DFT results

When trigonal Hf2Ti4CN (space group P-3m1, trigonal) is calculated with LDA, the V/N is 14 A^3/atom.

When tetragonal NaRbHI (space group P4mm, tetragonal) is calculated with HSE06@PBE, the computed bandgap is 4.3 eV.

We ran MACE-MPA-0 (machine-learned potential) on La2AgCuAs4 (space group P-4m2) and found that its ΔHf is -0.8 eV per atom.

When orthorhombic Hf2K2O5 (space group Pnna, orthorhombic) (biaxially strained by -2.25% in the (001) plane) is calculated with PBEsol, the V/N is 14 A^3/atom.

We ran r2SCAN on tetragonal MnO2 (space group P42nm, tetragonal) (biaxially strained by +1.5% in the (001) plane) and found that its magnetic moment is 0.0 μB/atom.

We ran PBE on monoclinic ordered Ga0.8Al0.2As (space group Cm, monoclinic) (with the lattice vectors of Ga4AlP5) and found that its average nearest-neighbour interatomic distance is 2.383 Å and its average As-site bond length (4 nearest neighbors) is 2.384 Å.

We ran PBE on orthorhombic SnTi2Ba3O9 (space group Cmmm, orthorhombic) (ε_biax = +2% in the (001) plane, all other strains zero) (remark: doubtful) and found that its harmonic mean of the directional hole effective masses is 1.278 m₀ and its strain energy per atom is 10.92 meV atom⁻¹.

When cubic ordered Sn0.125Si0.875 (space group P-43m, cubic) is calculated with GFN1-xTB (tight binding) (remark: without LO-TO splitting), the highest Γ-point phonon frequency is 443 1/cm.

We ran PBEsol on cubic TiPbO3 (space group Pm-3m, cubic) (with the lattice vectors of PbHfO3) and found that its incompressibility is 100 GPa. Measurements on unstrained TiPbO3 (tetragonal perovskite, P4mm) find a bulk modulus of 88 GPa (single crystal, Brillouin light scattering).

When orthorhombic Sn2Au3Cu3 (space group Amm2, orthorhombic) is calculated with PBEsol, the computed bandgap is 0.0 eV.

When CoFe (space group Cmmm) (-1% biaxial strain in the (001) plane) is calculated with PBE, the V/N is 11 A^3/atom. Experiment gives unstrained CoFe (Pm-3m) a volume of 11.66 Å³/atom (diffraction).

We ran PBE on a nanosheet of TiZrVS6 and found that its vacuum work function is 5.9 eV.

We ran PBEsol on cubic MnSrO3 (remark: not the ground state; doubtful) and found that its electronic DOS in a window of about ±0.2 eV centered on the Fermi energy is 0.280 states/eV per atom and its spin polarization P close to the Fermi level is 97.22 %.

We ran AM05 on monoclinic H4CoO2BrCl (space group Cm, monoclinic) (FM ordering) and found that its highest spin moment of any atom is 2.417 μB.

We ran r2SCAN on YInN2 (space group P-4m2) and found that its harmonic mean of the directional hole effective masses is 0.975 m₀.

We ran SevenNet-l3i5+D3(BJ) (machine-learned potential) on monoclinic ZnLiN (space group P21/c, monoclinic) and found that its GH is 36.95 GPa, its modulus of elasticity (Hill average) is 95.89 GPa, its highest Gamma-point phonon wavenumber of the calculated cell is 620.6 1/cm, its Hill-averaged Poisson ratio is 0.297, its polycrystalline longitudinal sound velocity is 5.396 km s⁻¹ and its polycrystalline shear wave velocity is 2.898 km s⁻¹.

We ran PW91 on orthorhombic CoIr3 (space group Cmmm, orthorhombic) (biaxially strained by +2.25% in the (001) plane) and found that its electronic DOS in a window of about ±0.4 eV centered on the Fermi energy is 1.226 states/eV per atom and its highest spin moment of any atom is 1.514 μB.

We ran LDA on ScTiO3 (space group R-3c) and found that its magnetic moment is 0.2 μB/atom.

When orthorhombic MgGeP2 (space group Pna21, orthorhombic) is calculated with PBE, the ΔHf is -0.3 eV per atom.

We ran PBEsol on monoclinic ordered In0.5Ga0.25Al0.25Sb0.25As0.75 (space group Cm, monoclinic) and found that its unit-cell parameter a is 14.09 Å, its lattice parameter b is 4.233 Å, its c-axis lattice parameter is 7.329 Å, its calculated density is 5.193 g cm⁻³, its average nearest-neighbour interatomic distance is 2.546 Å and its β (conventional cell) is 100.1 °.

When monoclinic ordered Sc0.75Al0.25N (space group Pm, monoclinic) is calculated with mBJ, the computed bandgap is 2.0 eV.

When cubic ReMgSrBaO6 (space group F-43m, cubic) is calculated with PET-OMat-S (machine-learned potential), the V/N is 13 A^3/atom.

We ran PBEsol on Y6InAlN8 (space group C2/m) (remark: doubtful) and found that its electron band mass is 0.30 m₀.

When Nb2InC MAX phase (space group P63/mmc) (-0.75% biaxial strain in the (11-20) plane) is calculated with CHGNet 0.3.0 (machine-learned potential), the V/N is 16 A^3/atom.